Calculated properties

* BiRuF7 (space group I4/m): r²SCAN+rVV10 (remark: the magnetic order is undecided) magnetic moment 0.2 μB/atom
* Fe3Ni2Cu3 (space group P4/mmm): PBEsol+DMFT at 600 K with a fixed double counting magnetic ions' share of the states at the poorer edge of the gap by DMFT, taken as 0 if there is no gap or a wide band sets it 0.00 %, mean lasting moment of the Fe atoms by DMFT 2.18 μB
* MnFeAl2 (space group I4/mmm): DFT (r2SCAN) shear modulus 71 GPa, Young's modulus 177 GPa
* LaNbF7 (space group P-1): r²SCAN+rVV10 formation energy -3.8 eV/atom
* Mn2Fe2Co (space group R-3m): DFT (r2SCAN) volume 13 Å³/atom
* Ag2CdSiS4 (space group I-42m): hybrid DFT (HSE06) computed least direct gap 2.29 eV [expt.: Ag2CdSiS4 (Pmn21): band gap = 2.56 eV (powder, diffuse reflectance)]
* GaSnO3(NO) (space group Pc): r²SCAN+rVV10 formation energy -1.2 eV/atom
* TaNb3Be4B4 (space group P42cm): DFT (r2SCAN) formation energy -0.7 eV/atom
* MnCd (space group Pm-3m): DFT (r2SCAN) magnetisation with spins free to turn 0.86 T, lead of the lowest order, collinear or not, over parallel spins 37 meV per magnetic atom
* Sc3RhC4 (space group Immm): DFT (r2SCAN) volume 12 Å³/atom [expt.: Sc3RhC4 (C2/m): volume = 11.55 Å³/atom (diffraction)]
* Sr2La2O5 (space group R-3m): DFT (r2SCAN) computed least direct gap 4.21 eV
* MgMn4Ge3 (space group Cmcm): DFT (r2SCAN) largest atomic moment 3.61 μB, magnetisation 0.00 T, size of the spin polarisation at Fermi level 0.00 %, lead of parallel spins over the best other order -18 meV per magnetic atom